DFT results

compound, space group, case, theory, remark, result, expt.
Ca2CrMoO8, I-4m2, -, DFT (PBE), doubtful, calculated direct band gap 2.689 eV, -
B-tantalum pentoxide, "C2/c, #15", at a pressure of 6 GPa, PET-OMat-S (machine-learned potential), -, atomic volume 11.8 Å3/atom, Ta2O5 (Pmmm) at ambient pressure: volume 12.73 Å³/atom (diffraction)
scheelite-type sodium lanthanum tungstate, "I4̄, #82", "ε_[001] = +2%, uniaxial", DFT (PBE), -, length of lattice vector a 5.395 Å; unit-cell edge length c 11.97 Å; density ρ 6.269 g/cm3; nearest-neighbor distance averaged over all atoms 1.932 Å; minimum first-shell coordination distance d_min of Na 2.592 Å; longest Na–neighbour distance in the first coordination sphere 2.616 Å, -
Mg₅Se₄Te, "Imm2, #44", -, PET-OMAD-S (machine-learned potential), -, bulk elastic modulus 43 GPa, -